1. Ga₃Al₃As₅Sb (space group P3m1, trigonal): PET-OMat-S (machine-learned potential) bulk modulus 61 GPa
2. wurtzite ZnSe: PET-OMat-S (machine-learned potential) bulk modulus 56 GPa; vs experiment: ZnSe (zincblende, F-43m): bulk modulus 62 GPa (ultrasonic)
3. CoAg2Cu2 (space group R3m): MACE-MPA-0 (machine-learned potential) bulk modulus 117 GPa
4. ordered Cd₀.₇₅Zn₀.₂₅Se (space group Pc, monoclinic): PET-OMAD-S+D3(BJ) (machine-learned potential) bulk modulus 58 GPa
5. tantalum chromium carbide Ta₄CrC₅ (space group R-3m, rhombohedral): SevenNet-l3i5 (machine-learned potential) bulk modulus 285 GPa
6. zinc-blende BP (space group F-43m): MACE-MPA-0 (machine-learned potential) bulk modulus 149 GPa; vs experiment: bulk modulus 173 GPa (zinc blende, elastic measurements)
7. scandium aluminum gallium oxide ScAl₂GaO₆ (space group R3, rhombohedral): PBEsol bulk modulus 214 GPa
8. ordered Hf₀.₅Zr₀.₅B (space group P4/mmm, tetragonal), in the unit cell of HfZrC₂: PBE bulk modulus 259 GPa